HSE06 predicts that Sc$_{2}$TaNbO$_{8}$ (space group C2, #5) (remark: doubtful: it includes the strain energy of another functional's geometry) has a mixing energy relative to ScTaO$_{4}$ and ScNbO$_{4}$ in the C2/c structure of 0.335 meV atom⁻¹.

PW91 predicts that Ga4As3P (space group P-43m) has a computed maximum gap around the Fermi energy of 0.414 eV and a computed highest occupied to lowest unoccupied eigenvalue gap of 0.414 eV. In the lab, Ga4As3P (alloy, F-43m) shows a band gap of 1.72 eV (film, photoluminescence).

r2SCAN gives the (010) surface of Fe$_{3}$Co (space group Immm, #71) (film 5.9 angstroms in thickness) a work function Φ of 4.91 eV.

PBE gives Hf$_{2}$Sn$_{2}$TeS$_{3}$Se$_{4}$ (space group P1, #1) a mixing energy relative to HfSnS$_{2}$Se$_{2}$ and HfSnTe$_{2}$Se$_{2}$ in the C2 structure of 2.716 meV atom⁻¹.

PBEsol predicts that the (001) surface of gold (film 6.2 angstroms in thickness) has a work function Φ of 5.28 eV. Experiment gives it a work function of 5.47 eV (fcc, single crystal, (001) face).

PET-OMat-S+D3(BJ) (machine-learned potential) predicts that a freestanding sheet of MoSSe (space group P$\bar{3}$m1, #164) (thickness of 5 layers) has a cleavage energy of 0.54 J m⁻².

PBE gives a neutral S vacancy defect in ordered CdS$_{0.5}$Se$_{0.5}$ (space group P4/mmm, #123) (32-site supercell, all Δμ = 0 relative to the elemental phases) (remark: doubtful: it includes the strain energy of another functional's geometry) a formation energy E$_{f}$ of 1.90 eV.

PBEsol predicts that the (110) surface of AlScGaN$_{3}$ (space group I4mm, #107) (film 6.5 angstroms in thickness) has an E$_{vac}$ − E$_{CBM}$ of 2.68 eV.

rev-vdW-DF2 gives a neutral Te vacancy defect (site 3 of 4) in WMo$_{3}$S$_{4}$Te$_{4}$ (space group P3m1, #156) (36-site supercell, all Δμ = 0 relative to the elemental phases) (remark: doubtful: it includes the strain energy of another functional's geometry) a formation energy E$_{f}$ of 1.78 eV.

HSE06 predicts that Mg$_{3}$STe$_{2}$ (space group P$\bar{3}$m1, #164) has a computed band gap of 1.10 eV.

PBE predicts that the (100) surface of WGeSi (space group Cmmm, #65) (film 9.3 angstroms in thickness) has a surface energy σ of 1.87 J m⁻².

r2SCAN predicts that a sheet of In2AlGaSe4 has an E$_{vac}$ − E$_{CBM}$ of 3.74 eV.

PBE predicts that CoCuAl (space group F$\bar{4}$3m, #216) has a single-crystal elastic constant C44 of 2.96 GPa, a largest atomic spin magnetic moment of 0.687 μB and a speed of sound (shear waves, polycrystal) of 0.779 km/s.

PBE predicts that the (11$\bar{2}$0) surface of Mg$_{3}$O$_{2}$Se (space group P$\bar{3}$m1, #164) (film 9.9 angstroms in thickness) has a work function Φ of 3.98 eV.

PBE gives Ge$_{2}$ScBiSb$_{2}$Te$_{8}$ (space group R3m, #160) (remark: doubtful: it includes the strain energy of another functional's geometry) a mixing energy relative to GeBiSbTe$_{4}$ and GeScSbTe$_{4}$ in the R3m structure of 4.669 meV atom⁻¹.

PBE gives a neutral Li vacancy defect in NaLiNb$_{2}$O$_{6}$ (space group R3, #146) (40-atom simulation cell) an average displacement of first-nearest-neighbor atoms away from the defect site of 0.121 Å and a maximum displacement of a host atom from its unrelaxed position of 0.160 Å.

r2SCAN predicts that the (001) surface of ruthenium(IV) sulfide (space group Pnnm, #58) (film 19.8 angstroms in thickness) has an ionization energy of 5.01 eV.

PBE predicts that the (11$\bar{2}$0) surface of Ag$_{2}$GaSn (space group P$\bar{6}$m2, #187) (film 8.1 angstroms in thickness) has a work function Φ of 4.13 eV.

PBE predicts that NbMo3C2N2 (space group P3m1) (under +1.2% of biaxial strain in the (0001) plane) has a lattice constant a of 2.945 Å and a c lattice constant of 11.40 Å.

MACE-MPA-0 (machine-learned potential) gives In$_{2}$CO (space group R3m, #160) a cell volume per atom of 16.9 Å3/atom.

optB88-vdW predicts that a Mg-for-Ga substitution (site 5 of 5) in Ga$_{5}$AlSb$_{6}$ (space group P1, #1) (on 1 of 10 sublattice sites) (remark: doubtful: it includes the strain energy of another functional's geometry) has a ΔE$_{sub}$ of 0.10 eV.

r2SCAN predicts that BaSn$_{5}$ (space group P6/mmm, #191) has a lattice constant a of 5.396 Å, a c lattice constant of 7.230 Å, a ρ of 6.657 g/cm^3, a mean nearest-neighbour distance of 3.142 Å and an average bond length from Sn to its 4 closest atoms of 3.148 Å. Experiment gives BaSn5 (P6/mmm) a = 5.37, c = 7.097 Å (hexagonal, single crystal, 300 K, single-crystal X-ray diffraction).

PBE gives a neutral Zr vacancy defect in HfZr$_{2}$TiO$_{8}$ (space group P$\bar{4}$2m, #111) (24-site supercell, all Δμ = 0 relative to the elemental phases) a formation energy E$_{f}$ of 16.31 eV.

HSE06@PBE gives a freestanding sheet of alpha-germanium(II) selenide (thickness of 2 layers) an ionization energy of 4.81 eV. As measured, GeSe (orthorhombic (GeS-type, Pnma)) has an ionisation energy of 5.47 eV (photoemission).

r2SCAN+D3(BJ) predicts that a Pb-for-Ga substitution in ordered In$_{0.5}$Ga$_{0.5}$S (space group P6$_{3}$mc, #186) (doped with 25% lead) has a lattice constant a of 3.748 Å and an average bond length at the dopant site (4 nearest neighbors) of 2.846 Å.

vdW-DF-C09 predicts that the (100) surface of PtNiGe (space group Pmmn, #59) (film 7.0 angstroms in thickness) (remark: doubtful: it includes the strain energy of another functional's geometry) has a surface energy σ of 1.77 J m⁻².

PBEsol predicts that a film with its surfaces parallel to the (001) planes of lutetium monosulfide (thickness ≈ 11 Å) has a near-Fermi-level density of states (DOS, window half-width ≈ 0.2 eV) of 0.491 states/eV per atom.

PBE predicts that the (100) surface of LaSbTe (space group P4/nmm) (10.9 Å film) has a work function Φ of 4.28 eV.

LAK predicts that the (100) surface of GST225 (space group P$\bar{1}$, #2) (film 10.2 angstroms in thickness) has an E$_{vac}$ − E$_{CBM}$ of 4.18 eV.

HSE06@PBE predicts that the (110) surface of chalcopyrite silver selenogallate (space group I$\bar{4}$2d, #122) (film 6.3 angstroms in thickness) has an E$_{vac}$ − E$_{CBM}$ of 4.18 eV.

PBE predicts that a neutral W vacancy defect in Tl$_{2}$WCl$_{6}$ (space group Fm$\bar{3}$m, #225) (36-atom simulation cell) (remark: doubtful) has a near-Fermi-level density of states (DOS, window half-width ≈ 0.4 eV) of 0.326 states/eV per atom.

PET-OMAD-S (machine-learned potential) gives the (0001) surface of Ru$_{3}$Ga (space group P6$_{3}$/mmc, #194) (film 10.8 angstroms in thickness) a surface energy σ of 1.97 J m⁻².